When alpha-arsenic is calculated with CHGNet 0.3.0 (machine-learned potential) (remark: doubtful: it includes the strain energy of another functional's geometry), the energy difference ΔE with respect to the Pm-3m phase is -78.96 meV per atom.
When ordered Mg0.25Cd0.75Se in #38 (under uniaxial strain of -1.5% in the [100] direction) is calculated with DFT (PBE), the reciprocal of the direction-averaged inverse hole effective mass is 0.230 m_0, the ΔE vs. the undeformed cell is 0.917 meV per atom and the σ (uniaxial, tension positive) is -0.655 GPa.
We ran DFT (PBEsol) on BaB2ZrO6 in R-3 (-3% biaxial strain in the (0001) plane) and found that its ΔE vs. the undeformed cell is 13.75 meV per atom and its average in-plane stress (tensile positive) is -5.263 GPa.
We ran PET-OMAD-S (machine-learned potential) on Bi6YNa in #123 (+2.25% [001] uniaxial strain, lateral dimensions fixed) and found that its ΔE vs. the undeformed cell is 2.742 meV per atom and its σ (uniaxial, tension positive) is 1.311 GPa.
When Cd6S5Se in #156 is calculated with PET-MAD-S 1.6+D3(BJ) (machine-learned potential) (remark: without LO-TO splitting), the top zone-centre optical mode is 303 cm-1.
We ran DFT (r2SCAN) on Al4SiO8 in #12 (under an applied pressure of 1.5 GPa) and found that its electron effective mass m* is 0.42 m_0.
We ran DFT (PBEsol) on Mn2Co3Ni3 in P-4m2 (+2% uniaxial strain along [001]) and found that its electronic density of states near the Fermi level (within about 0.2 eV) is 1.487 states/eV per atom, its electron spin polarization in an energy window around E_F is 14.65 % and its max. atomic spin moment m_s is 2.744 μB.
We ran MACE-MPA-0 (machine-learned potential) on brookite (titanium dioxide) and found that its volume per atom is 11.1 Å³/atom. Experiment gives it a volume of 10.72 Å³/atom (diffraction).
When Zn2YNbO6 in Cc is calculated with TPSS, the theoretical energy gap is 3.24 eV.
We ran DFT (PBEsol) on CsSbP2O8 in #147 (under uniaxial strain of -0.8% in the [0001] direction) and found that its theoretical smallest direct gap is 3.278 eV.
We ran DFT (PBE) on FeNi5 in P-3m1 (-1.2% uniaxial strain along [0001]) and found that its strain averaged over the two transverse directions is 0.290 %.
We ran DFT (r2SCAN) on GeSSe in #156 (remark: doubtful: the gap is so narrow that the bands may be inverted) and found that its reciprocal of the direction-averaged inverse hole effective mass is 0.490 m_0.
We ran hybrid DFT (HSE06) on a sheet of B2PN (-0.8% uniaxial strain along a shortest lattice vector) and found that its ionization energy is 5.40 eV.
When germanium carbide in #194 is calculated with GFN1-xTB (tight binding), the electronic density of states near the Fermi level (within about 0.2 eV) is 0.304 states/eV per atom and the mean magnitude of the group velocity on the Fermi surface is 4.863 10⁵ m/s.
When HfTi2VO8 in Pmmm (+2% uniaxial strain along [001]) is calculated with MACE-MPA-0 (machine-learned potential), the ΔE vs. the undeformed cell is 4.732 meV per atom and the σ (uniaxial, tension positive) is 6.652 GPa.
When CdCrF5 in C2/c is calculated with PBE+U, the enthalpy of formation is -2.80 eV atom⁻¹.